- rhombohedral chromium(III) bromide: HSE06 calculated band gap 3.15 eV [expt.: optical gap 1.68 eV (4.2 K, optical absorption)]